First-principles data

Q: What does PBEsol give for ScInN2 [R3m]?
A: The θD from the mean sound velocity is 402.4 K.

Task: estimate the LDA result for Zn3PI3 [Pm].
Answer: harmonic mean of the directional hole effective masses 0.369 m_0

Q: What does TASK give for Ti2Pd2GeSi [R3m]?
A: The electron effective mass is 1.20 m_0.

Task: estimate the SCAN0 result for GaAl4Sb5 [I-4m2].
Answer: calculated energy gap 2.1 eV
Experimentally, Al0.8Ga0.2Sb (alloy, F-43m) has a band gap of 1.49 eV (300 K, cast ingot, p-type 8.6e17 to 2.8e18 cm-3, optical).

Q: What does HSE06 give for CaRu2SiGe [I4mm]?
A: The heat of formation is -0.7 eV per atom.

Task: estimate the PBEsol result for antiperovskite Ti3AlC (+0.75% uniaxial deformation along [110]).
Answer: DOS within ~0.2 eV of EF 0.584 states/eV per atom, E(ε) − E(0) 0.599 meV per atom and uniaxial stress σ (positive in tension) 1.803 GPa

Task: estimate the PBEsol result for BeGaAlSe4 [I-4] (biaxial ε∥ = +1.6%, (001) plane).
Answer: E(ε) − E(0) 2.521 meV per atom and average in-plane stress (tensile positive) 1.121 GPa

Q: What does PBEsol give for TaW2MoSi8 [Pmmm]?
A: The ρ(300 K) is 23 micro-ohm cm.

Q: What does OFR2 give for RhAu [Fddd]?
A: The magnetic moment per atom is 0.5 Bohr magnetons per atom.

Task: estimate the SOGGA11 result for MgSc2ZrO [P4/mmm].
Answer: average volume per atom 18 Å^3/atom

Q: What does PBEsol+U+D3(BJ)-ATM give for Sr2TiSnO6 [I4/m]?
A: The average volume per atom is 12 Å^3/atom.

Q: What does rVV10 give for NiO2 [P63mc] (-0.75% biaxial strain in the (0001) plane) (remark: doubtful: it relaxed to a cell whose proportions differ from the given one's by over 8%; without LO-TO splitting)?
A: The highest Γ-point phonon frequency is 637 1/cm.

Q: What does LAK give for Ag2CdSe4 [I41/a] (remark: doubtful: it includes the strain energy of another functional's geometry)?
A: The heat of formation is -0.1 eV per atom.

Task: estimate the AM05 result for Hf2W3Mn [R-3m].
Answer: DOS within ~0.2 eV of EF 0.568 states/eV per atom

Task: estimate the WC result for CoNi5 [P-6m2].
Answer: DOS within ~0.2 eV of EF 1.571 states/eV per atom, spin polarization near the Fermi level -79.01 % and maximum local spin moment 1.746 Bohr magnetons

Task: estimate the PBEsol result for Ir2In2B [Immm] (at a pressure of 4.5 GPa).
Answer: average volume per atom 15 Å^3/atom

Task: estimate the r2SCAN result for Ta3Ni2 [I4/mmm].
Answer: wavenumber of the lowest-lying optical phonon at the Brillouin zone centre (negative if imaginary) 103.0 1/cm

Q: What does HSE06 give for ScHfV2P2 [I4mm]?
A: The wavenumber of the lowest-lying optical phonon at the Brillouin zone centre (negative if imaginary) is 152.3 1/cm.

Q: What does HSE06 give for Cu3SbS4 [P-43m]?
A: The average volume per atom is 20 Å^3/atom.
When Cu3SbS4 (I-42m) is measured, the volume is 19.55 Å³/atom (diffraction).

Q: What does r2SCAN give for BaMg2O3 [Immm]?
A: The heat of formation is -2.9 eV per atom.

Q: What does HSE03 give for PtAu [R-3m] (same cell size and shape as PtPd)?
A: The DOS within ~0.2 eV of EF is 0.378 states/eV per atom and the average vF is 9.370 10⁵ m/s.

Q: What does WC give for SrCaPd2Ga2 [P-3m1]?
A: The DOS within ~0.2 eV of EF is 0.602 states/eV per atom.

Task: estimate the PBEsol+SOC result for CdCoCu4O6 [Pmm2] (remark: not the ground state).
Answer: calculated energy gap 0.0 eV

Q: What does r2SCAN give for MgCdO2 [R3m]?
A: The energy per atom referenced to the R-3m structure is 94.69 meV per atom.